DFT results

| compound | space group | case | expt. | method | result |
|---|---|---|---|---|---|
| AgIn$_{3}$As$_{2}$Se$_{2}$ | P-4m2 | - | - | r2SCAN+rVV10 | κ-weighted median phonon MFP (r2SCAN, BTE, 300 K) 12.1 nm; τ$_{4ph}$⁻¹/τ$_{tot}$⁻¹ for heat-carrying modes (r2SCAN-BTE, T = 300 K) 35.7 % |
| CdZn$_{3}$S$_{4}$ | I-42m | - | Cd0.25Zn0.75S (alloy, P63mc): band gap = 3.2 eV (film, optical absorption) | HSE06+D3 | computed electronic band gap 3.04 eV |
| RbAgHfTe$_{3}$ | P2$_{1}$/m | - | volume = 31.51 Å³/atom (diffraction) | r2SCAN+rVV10 | V/N 31.8 A^3/atom |
| CaVSi$_{2}$O$_{6}$ | C2/c | - | - | r2SCAN+U | site magnetic moment (max.) 2.23 μB; μ_0M_s 0.00 T; ferromagnetic stabilization energy relative to the lowest competing magnetic order -71 meV per magnetic atom |
| Sc$_{5}$CN$_{4}$ | I4/m | - | - | r²SCAN | ρ(300 K) for 8 nm × 8 nm wire (r2SCAN, SOC-corrected where applicable) 17.4 μΩ cm; Drude relaxation time at 300 K (r2SCAN, with any spin-orbit correction) 25.3 fs; ρ$_{ph}$(77 K) from Ziman's formula (r2SCAN, with any SOC correction) 0.58 μΩ cm; ħω_p (r2SCAN, incl. any SOC correction) 3.36 eV; temperature coefficient of the phonon-limited resistivity at 300 K (r2SCAN, with any spin-orbit correction) 0.514 % per K; r2SCAN electrical resistivity anisotropy ratio (max/min, including any SOC correction) 2.66 |
| Gd$_{2}$Ni$_{2}$Cl | P6$_{3}$/mmc | - | - | r2SCAN+rVV10 | site magnetic moment (max.) 7.15 μB; μ_0M_s 0.00 T; absolute spin polarisation at the Fermi level 0.00 %; ferromagnetic stabilization energy relative to the lowest competing magnetic order -7 meV per magnetic atom |
| 2H-AlN | - | - | - | r2SCAN, static, by perturbation theory | zero-frequency NLO coefficient d for co-polarized fields, maximized over direction 3.63 pm/V; zero-frequency second-order non-linear optical coefficient d of the powder 1.56 pm/V |
| Ta$_{4}$GaSi | I422 | (112) surface plane | - | r²SCAN | surface energy γ 2.51 J/m2 |
| Ni$_{4}$Si | I4/m | - | - | r²SCAN | product λ⟨ω²⟩ of EPC constant and mean square phonon frequency in r2SCAN, with any SOC correction 110 meV²; logarithmic average phonon frequency ω$_{log}$ in r2SCAN, including any spin-orbit correction 22.0 meV |
| Sc$_{4}$TeS$_{5}$ | C2/m | - | - | r²SCAN | κ-weighted median phonon MFP (r2SCAN, BTE, 300 K) 28.2 nm; τ$_{4ph}$⁻¹/τ$_{tot}$⁻¹ for heat-carrying modes (r2SCAN-BTE, T = 300 K) 6.8 % |
| Ti$_{2}$BN | Cmcm | (101) surface plane | - | r2SCAN+rVV10 | surface energy γ 2.43 J/m2 |
| chalcopyrite-type ZnGeP$_{2}$ | - | temperature: 300 | thermal conductivity = 36 W/(m K) (along c, 300 K) | HSE06 | lattice part of the thermal conductivity parallel to c at 300 K (Boltzmann transport theory, HSE06 hybrid DFT) 42.09 W m-1 K-1 |